First-principles data

Li₂Si₂O₅ (lithium disilicate) (Ccc2) was studied in HSE06, where its calculated band gap equals 7.1 eV. zinc-blende beryllium polonide was studied in full matrix elements in PBEsol, on HSE06's bands, where its hole mobility from full matrix elements equals 960 cm²/(V s). Within HSE06, clinopyroxene magnesium metagermanate (temperature: 300) is found to have a lattice thermal conductivity along c at 300 K by the Boltzmann equation in HSE06 of 14.20 W/(m K). Within HSE06, Sn₂OF₅ (C2/m) is found to have a calculated least direct gap of 3.89 eV. TaNiAs (Pnma) was studied in LDA, where its volume equals 14 Å³ per atom. Within r2SCAN, Sr₂GaN (Pnma) is found to have a density of 4.38 g/cm³, an energy above competing phases of 41 meV/atom, a cohesive energy of 3.45 eV/atom and a states at Fermi level of 0.39 per eV per atom. IrCu₃ (R3̄m) was studied in r²SCAN, from the Fermi surface, where its mean plasma frequency equals 6.61 eV. a Sr₂Pd₃Bi₅(1 2 1) slab (Ibam) was studied in r²SCAN+rVV10, where its work function equals 3.2 eV. Within r2SCAN, a Ba₃MoO₆(1 1 3̄) slab (P2₁/c) is found to have a surface energy of 0.6 J/m². Within r²SCAN+rVV10, ZnAlPS (R3m) is found to have a density of 3.25 g/cm³, an energy above competing phases of -8 meV/atom and a cohesive energy of 3.87 eV/atom. Th₂Ta₃Si₄ (P2₁/c) was studied in phonons alone in r²SCAN, at 300 K, where its mean free path of electrons at 300 K in r2SCAN equals 5.6 nm. trirutile Cr₂WO₆ was studied in Boltzmann equation in r²SCAN (remark: without scattering by spins), where its ratio of the best direction's lattice thermal conductivity to the worst's at 300 K by the Boltzmann equation in r2SCAN equals 1.04, its lattice thermal conductivity in its worst direction at 300 K by the Boltzmann equation in r2SCAN equals 23.54 W/(m K) and its mean lattice thermal conductivity in r2SCAN at 300 K equals 23.8 W/(m K). Na₂Sc(CO₃)(PO₄) (P2₁/m) was studied in PBE0, where its electronic permittivity equals 2.36, its lowest optical vibration at Γ equals 39 cm⁻¹ and its highest vibration at Γ, with the longitudinal shift equals 1749 cm⁻¹. Ca2AgCoN2 (Pmmm) was studied in r2SCAN, where its formation energy equals -0.6 eV per atom. Within Boltzmann equation in r²SCAN, monoclinic aluminum niobate (C2/m) is found to have a share of the lattice thermal conductivity that is tunnelling between modes at 300 K by the Boltzmann equation in r2SCAN of 2.35 %, a ratio of the best direction's lattice thermal conductivity to the worst's at 300 K by the Boltzmann equation in r2SCAN of 1.44, a lattice thermal conductivity in its worst direction at 300 K by the Boltzmann equation in r2SCAN of 14.72 W/(m K), a mean width of the phonons, as a share of their frequency, at 300 K by the Boltzmann equation in r2SCAN of 1.32 % and a mean lattice thermal conductivity in r2SCAN at 300 K of 17.06 W/(m K). Experiment gives AlNbO4 (C2/m) a thermal conductivity of 2 W/(m K) (polycrystal, 90.6% dense, 298 K, laser flash with DSC heat capacity). NaInO₂ (sodium indate) (R3̄m) was studied in perturbation theory (r²SCAN), where its electronic permittivity, as AMSET was given it equals 3.6. Within r²SCAN+rVV10, ilmenite-type zinc metagermanate (R3̄) is found to have a lattice thermal conductivity along a at 300 K by the Boltzmann equation in r2SCAN of 11.66 W/(m K), a lattice thermal conductivity along b at 300 K by the Boltzmann equation in r2SCAN of 11.66 W/(m K), a lattice thermal conductivity along c at 300 K by the Boltzmann equation in r2SCAN of 8.16 W/(m K), a free path beyond which half of the heat is carried at 300 K by the Boltzmann equation in r2SCAN of 53.3 nm, a mean lattice thermal conductivity with one isotope of each element at 300 K by the Boltzmann equation in r2SCAN of 10.70 W/(m K) and a share of the heat-carrying phonons' scattering that is by four-phonon collisions at 300 K by the Boltzmann equation in r2SCAN of 9.5 %. CaAl₂Ge₂ (P3̄m1) was studied in r2SCAN, where its density equals 3.69 g/cm³, its energy above competing phases equals -118 meV/atom, its cohesive energy equals 3.89 eV/atom and its states at Fermi level equals 0.05 per eV per atom. Within r²SCAN+rVV10, dolomite calcium magnesium carbonate (R3̄) is found to have a density of 2.92 g/cm³, an energy above competing phases of -2 meV/atom and a cohesive energy of 6.01 eV/atom. In the lab, it shows a density of 2.87 g/cm³ (dolomite). Within r²SCAN, with independent particles, η-carbide-type W₃Fe₃N is found to have a film's extinction coefficient k at 193 nm of 2.55, a film's refractive index n at 193 nm of 1.72 and a thickness for an optical density of 3 at 193 nm of 42 nm. ZrSiO4 (I41/amd) was studied in PBEsol, where its mean linear thermal expansion at 300 K in the full quasi-harmonic approximation by PBEsol equals 2.8 10⁻⁶/K, its share of the positive part of the expansion at 300 K that modes with a negative Grüneisen parameter cancel, by PBEsol equals 18 %, its lowest thermal expansion in any direction at 300 K by PBEsol equals 2.0 10⁻⁶/K and its highest thermal expansion in any direction at 300 K by PBEsol equals 4.5 10⁻⁶/K. As measured, ZrSiO4 (I41/amd) has a linear thermal expansion coefficient of 4.2 10⁻⁶/K (zircon, 293 to 1273 K). ZnGaPS (R3m) was studied in r2SCAN, where its density equals 4.12 g/cm³, its energy above competing phases equals 25 meV/atom and its cohesive energy equals 3.39 eV/atom. Within r²SCAN+rVV10, a SrNiAs₂(0 0 1) slab (Cmcm) (spin polarization neglected) is found to have a work function of 3.7 eV. a Ca₃Au₂Bi₂(1 5 1) slab (Cmmm) was studied in r2SCAN, where its surface energy equals 0.6 J/m². Within r²SCAN+rVV10, harmonic, Pb₃GeTe₄ (P4/mmm) is found to have a lowest phonon among the waves that double the cell (negative if imaginary) by r2SCAN of -112 cm⁻¹, a highest phonon at Γ without the LO shift by r2SCAN of 123 cm⁻¹, a lowest optical phonon at Γ (negative if imaginary) by r2SCAN of -113 cm⁻¹, a top of the phonon spectrum by r2SCAN of 142 cm⁻¹ and a most imaginary phonon (negative, or 0 if there is none) by r2SCAN of -113 cm⁻¹. Within r2SCAN, Sr₂La₂O₅ (C2/c) is found to have a density of 5.62 g/cm³, an energy above competing phases of 57 meV/atom and a cohesive energy of 6.16 eV/atom. Within r2SCAN, delafossite copper tantalum nitride (R3̄m) (remark: without LO-TO splitting) is found to have a highest zone-center phonon of 794 cm⁻¹. Within r²SCAN+rVV10, GaSi₂Sb (I4̄2d) is found to have a calculated band gap of 0.5 eV. Nd3B2N3 (Cmmm) was studied in r2SCAN, where its volume equals 14 Å³ per atom. Within r2SCAN, PbTaS₂ (P6₃/mmc) is found to have a formation energy of -1.0 eV per atom. Within r²SCAN+DMFT at 600 K with a fixed double counting, paramagnetic, with an assumed rate for phonons, Fe₂Al₃Si (Fd3̄m) (remark: with mostly assumed scattering) is found to have a resistivity at 600 K by DMFT of 97 μΩ cm and a Seebeck coefficient at 600 K by DMFT of -0.6 μV/K. PrP3O9·5H2O (P-1) was studied in r²SCAN+rVV10, where its density equals 2.71 g/cm³ and its energy above competing phases equals 36 meV/atom.